[DFT (PBEsol)] PtNi2Si (platinum nickel silicide) in I4/mcm: mean atomic volume = 11.8 Å^3/atom
[MACE-MPA-0 (machine-learned potential)] W-Ta-Nb-Al compound WTaNbAl9 in Fmm2: bulk modulus = 160 GPa
[PET-MAD-S 1.6 (machine-learned potential)] Ti-Sn compound Ti2Sn in P63/mmc, at 8 GPa: frequency of the lowest Γ-point optical mode (negative values denote imaginary frequencies) = 88.53 cm^-1
[r2SCAN meta-GGA] Al2In2PAsSb2 in Fmm2, +2% uniaxial strain along [100]: calculated band gap = 0.74 eV
[HSE06 hybrid DFT] Hf-Ni-Au compound HfNi4Au in F-43m: electronic density of states near the Fermi level (within about 0.2 eV) = 0.420 states/eV per atom, shear modulus (VRH average) = 95.13 GPa, E_VRH = 246.8 GPa, elastic stiffness constant C11 = 314.0 GPa, elastic stiffness constant C12 = 147.0 GPa, elastic stiffness constant C44 = 103.8 GPa
[HSE06 hybrid DFT] BaSrIn2O6 (barium strontium indium oxide) in Fm-3m: formation enthalpy = -1.62 eV/atom
[WC] Sr-Ag-Pd-Ga compound SrAgPd2Ga in I-4m2: electronic density of states near the Fermi level (within about 0.2 eV) = 0.407 states/eV per atom
[SOGGA] Ca-Pd-Ag compound CaPd2Ag4 in I4/mmm: elastic stiffness constant C33 = 202.2 GPa, elastic stiffness constant C44 = 29.56 GPa, polycrystalline Poisson's ratio ν (Hill average) = 0.358, longitudinal sound speed in the polycrystalline material = 4.172 km/s, aggregate shear-wave velocity VS = 1.962 km/s, elastic Debye temperature θD = 252.2 K
[DFT (PBEsol)] GaAl2AsSb2 in P3m1: bulk modulus = 57 GPa
[PBEsol+U] ZnO (zinc oxide) (remark: without LO-TO splitting): ω_max(Γ) = 556 cm^-1 [observed: highest zone-centre phonon 551.7 cm⁻¹ (single crystal, 10 K, inelastic neutron scattering)]
[PET-MAD-S 1.6 (machine-learned potential)] Cd4Se3Te in R-3m (remark: without LO-TO splitting): ω_max(Γ) = 161 cm^-1
[revTPSS] CsRhSe2 (cesium rhodium selenide) in R-3m: calculated band gap = 0.87 eV
[r2SCAN meta-GGA] Mg2Si2PSb2As in C2 (remark: doubtful): mean electronic dielectric constant ε∞ = 9.852, directionally averaged long-wavelength refractive index = 3.139
[r2SCAN meta-GGA] MgInAlSe4 in I-4: unit-cell parameter a = 5.929 Å, c lattice constant = 10.94 Å, crystallographic density Dx = 4.160 g/cm^3, average nearest-neighbor distance = 2.453 Å
[r2SCAN meta-GGA] 6H-ZnS in P63mc, at 4.5 GPa: calculated smallest direct gap = 2.967 eV [observed: ZnS (6H, P63mc) at ambient pressure: band gap 3.84 eV]
[HSE06 hybrid DFT] HfW2AlN4 (hafnium tungsten aluminum nitride) in P3m1: mean atomic volume = 11.9 Å^3/atom
[r2SCAN meta-GGA] Ba4SrN2S2 in C2/m: harmonic mean of the directional hole effective masses = 1.694 m_e, highest Γ-point phonon frequency of the simulation cell = 349.4 cm^-1, ΔE_mix vs. C2/m Sr5N2S2 and C2/m Ba5N2S2 = 12.11 meV per atom
[r2SCAN meta-GGA] Ca2ZnTe2S in Immm: electron effective mass = 0.77 m_e
[TM] Sr-Ca-Pt-Zn compound SrCaPt3Zn in R3m (remark: doubtful: the cell isn't fully relaxed): mean atomic volume = 18.8 Å^3/atom
[HSE06 hybrid DFT] Sc2In2YN5 (scandium indium yttrium nitride) in R3m: calculated band gap = 2.26 eV
[MACE-MPA-0 (machine-learned potential)] Ga3B2NAs4 in R3m: mean atomic volume = 17.3 Å^3/atom
[PET-OMAD-S (machine-learned potential)] BeLi2Br4 (beryllium lithium bromide) in I-42m: mean atomic volume = 25.9 Å^3/atom
[r2SCAN meta-GGA] Lu2YAlO6 in R-3: frequency of the lowest Γ-point optical mode (negative values denote imaginary frequencies) = 115.8 cm^-1
[r2SCAN meta-GGA] Ti-Mo-Ru compound Ti2MoRu in Fm-3m (remark: without LO-TO splitting): ω_max(Γ) = 271 cm^-1
[r2SCAN meta-GGA] InAl2PBi2 in P3m1 (remark: metallic, and in good metals electrons carry most of the heat; the lattice part leaves out scattering by electrons, so may be too high): frequency of the lowest Γ-point optical mode (negative values denote imaginary frequencies) = 26.44 cm^-1, average κL at 300 K = 3.077 W/m-K, κL (⊥ c, 300 K) = 3.677 W/m-K, c-axis component of the lattice thermal conductivity tensor at 300 K = 1.877 W/m-K, average κL at 300 K (isotopically pure) = 3.077 W/m-K
[r2SCAN meta-GGA] Fr3YF6 (francium yttrium fluoride) in I4/m (remark: doubtful: two programs disagree under PBEsol): harmonic mean of the directional hole effective masses = 4.299 m_e
[r2SCAN+D3(BJ)] ZrHf2S2Se4 in P3m1: mean atomic volume = 24.4 Å^3/atom
[HSE06 hybrid DFT] CdZn3S3Te in P3m1: calculated band gap = 1.13 eV
[DFT (PBEsol)] Ru6GeSi2 in P-6: formation enthalpy = -0.22 eV/atom
[r2SCAN meta-GGA] Hf-Ta-Cu compound HfTaCu in P4/mmm: electronic density of states near the Fermi level (within about 0.2 eV) = 0.890 states/eV per atom, unscreened plasma energy averaged over polarisation directions = 4.139 eV, ħω_p,ab = 4.378 eV, Drude plasma frequency for light polarized along c = 3.615 eV, orientation-averaged ρλ product = 10.35 10⁻¹⁶ Ω m², bulk resistivity × MFP, basal plane = 8.997 10⁻¹⁶ Ω m²
[PBEsol+SOC] Co-Pd compound Co5Pd in P-3m1, at 10 GPa: calculated band gap = 0.00 eV
[HSE06 hybrid DFT] Ca2Rh3Sb (calcium rhodium antimonide) in R-3m: bulk modulus = 117 GPa